1. tetragonal SrMoO4 in I41/amd: HSE06 mean atomic volume 16.9 A^3/atom; vs observed: SrMoO4 (I41/a): volume = 14.59 Å³/atom (diffraction)